Simulation summary

Task: estimate the rVV10 result for trigonal Ba2SCl2 (space group P-3m1).
Answer: lowest optical phonon at the zone centre (negative if imaginary) 64.04 cm⁻¹

Task: estimate the rVV10 result for cubic Ni3Ag (space group Pm-3m).
Answer: lowest optical phonon at the zone centre (negative if imaginary) 130.8 cm⁻¹

Task: estimate the DFT-PBEsol result for Ga2InAsSb2 (space group Imm2).
Answer: lowest optical phonon at the zone centre (negative if imaginary) 41.83 cm⁻¹

Task: estimate the DFT-r2SCAN result for tetragonal Mg3BN3 (space group P4/mmm) (under 12 GPa pressure).
Answer: lowest optical phonon at the zone centre (negative if imaginary) 149.3 cm⁻¹

Q: What does DFT-r2SCAN give for CuAuSn (space group I4/mmm) (+4.5% uniaxial strain along [110], other dimensions held)?
A: The lowest optical phonon at the zone centre (negative if imaginary) is -27.50 cm⁻¹.

Task: estimate the PBEsol0 result for rhombohedral Al4C3 (space group R-3m) (+1.8% shear strain between [0001] and [11-20]).
Answer: lowest optical phonon at the zone centre (negative if imaginary) 175.4 cm⁻¹

Q: What does PET-OMAD-S (machine-learned potential) give for tetragonal In6ZnGeN8 (space group P-42m)?
A: The lowest optical phonon at the zone centre (negative if imaginary) is 86.47 cm⁻¹.

Q: What does GFN1-xTB (tight binding) give for tetragonal SnGe6Si (space group I-4)?
A: The lowest optical phonon at the zone centre (negative if imaginary) is 55.68 cm⁻¹.

Q: What does DFT-PBEsol give for trigonal TiZnB (space group P-3m1)?
A: The lowest optical phonon at the zone centre (negative if imaginary) is 95.04 cm⁻¹, the resistivity from phonons at 300 K (in the basal plane) is 25.78 μΩ cm, the resistivity from phonons at 300 K (along c) is 89.81 μΩ cm, the electron-phonon coupling constant λ is 0.486 and the electrons' mean free path at 300 K is 6.778 nm.

Q: What does r²SCAN+D3(BJ) give for monoclinic ZrMo2O8 (space group C2/m) (+3.38% shear deformation between [100] and [010])?
A: The lowest optical phonon at the zone centre (negative if imaginary) is 70.50 cm⁻¹.

Task: estimate the MACE-MPA-0 (machine-learned potential) result for ScV3O6 (space group R3).
Answer: lowest optical phonon at the zone centre (negative if imaginary) 173.4 cm⁻¹

Task: estimate the MACE-MPA-0 (machine-learned potential) result for orthorhombic Sr2OsRuFe2Si4 (space group C222) (remark: not the ground state).
Answer: lowest optical phonon at the zone centre (negative if imaginary) 87.29 cm⁻¹

Q: What does DFT-PBEsol give for In3AlP3Sb (space group Pmm2) (+2% biaxial strain in the (100) plane)?
A: The lowest optical phonon at the zone centre (negative if imaginary) is 59.84 cm⁻¹.

Task: estimate the DFT-r2SCAN result for MgAl2O4 spinel (space group Fd-3m) (ε_[111] = +2.4%, uniaxial).
Answer: lowest optical phonon at the zone centre (negative if imaginary) 256.0 cm⁻¹, mean electronic relative permittivity 2.915, long-wavelength refractive index (mean over directions) 1.707 and birefringence (extraordinary less ordinary index) 0.013
Measurements on unstrained MgAl2O4 (Fd-3m) find an electronic permittivity of 2.96 (square of refractive index) and a refractive index of 1.718 (powder, at 589 nm, grain immersion).

Task: estimate the r²SCAN+D3(BJ)-ATM result for rhombohedral Ba2LaTaO6 (space group R-3) ((0001) biaxial strain, ε = -3%).
Answer: lowest optical phonon at the zone centre (negative if imaginary) -73.64 cm⁻¹, mean electronic relative permittivity 4.319, long-wavelength refractive index (mean over directions) 2.078 and birefringence (extraordinary less ordinary index) -0.017

Q: What does DFT-PBEsol give for RbHI2 (space group I4/mcm)?
A: The lowest optical phonon at the zone centre (negative if imaginary) is 21.44 cm⁻¹, the mean electronic relative permittivity is 3.496, the long-wavelength refractive index (mean over directions) is 1.870 and the birefringence (extraordinary less ordinary index) is -0.284.

Q: What does r²SCAN+D3(BJ)-ATM give for LiLa2AgO2Se2 (space group P-4m2)?
A: The lowest optical phonon at the zone centre (negative if imaginary) is 55.81 cm⁻¹, the mean electronic relative permittivity is 5.999 and the long-wavelength refractive index (mean over directions) is 2.449.

Task: estimate the PET-MAD-S 1.6 (machine-learned potential) result for monoclinic GaAlSSe2 (space group Cc).
Answer: lowest optical phonon at the zone centre (negative if imaginary) 67.09 cm⁻¹

Task: estimate the DFT-HSE06 result for rhombohedral MgZn4Se3Te2 (space group R3m) ((0001) biaxial strain, ε = +1%).
Answer: lowest optical phonon at the zone centre (negative if imaginary) 29.41 cm⁻¹

Q: What does DFT-HSE06 give for Hf3ZrCN3 (space group Pm-3m)?
A: The lowest optical phonon at the zone centre (negative if imaginary) is 155.2 cm⁻¹.

Task: estimate the DFT-PBEsol result for monoclinic SrSiNb2O8 (space group C2/m).
Answer: lowest optical phonon at the zone centre (negative if imaginary) 61.04 cm⁻¹, mean electronic relative permittivity 3.546 and long-wavelength refractive index (mean over directions) 1.883

Task: estimate the DFT-PBEsol result for rhombohedral Sn5S2Se2Te (space group R3m) ((10-10) in-plane biaxial strain of +2.4%, no out-of-plane cell relaxation).
Answer: lowest optical phonon at the zone centre (negative if imaginary) -56.68 cm⁻¹

Task: estimate the DFT (LDA) result for beta-Cu2HgI4 (ε_[001] = +1.5%, uniaxial).
Answer: lowest optical phonon at the zone centre (negative if imaginary) 39.47 cm⁻¹

Q: What does DFT-HSE06 give for hexagonal GeSi3 (space group P-6m2)?
A: The lowest optical phonon at the zone centre (negative if imaginary) is 73.44 cm⁻¹.